DFT results

1. Hg2Zn6S7Se [P3m1]: Stillinger-Weber (force field) (remark: without LO-TO splitting) maximum zone-center phonon frequency (no LO-TO splitting) 458 cm^-1
2. 3R-copper indium oxide: r²SCAN (remark: without LO-TO splitting) maximum zone-center phonon frequency (no LO-TO splitting) 672 cm^-1; vs expt.: highest zone-centre phonon 678 cm⁻¹ (3-layer polytype, powder, Raman)
3. LiC [Immm], -0.75% biaxial strain in the (100) plane: GGA-PBE (remark: without LO-TO splitting) maximum zone-center phonon frequency (no LO-TO splitting) 1888 cm^-1; vs expt.: unstrained LiC (Immm): highest zone-centre phonon 1872 cm⁻¹ (powder, Raman at room temperature)
4. BiSbSe3 [R3m]: MACE-MPA-0+D3(BJ) (machine-learned potential) (remark: without LO-TO splitting) maximum zone-center phonon frequency (no LO-TO splitting) 202 cm^-1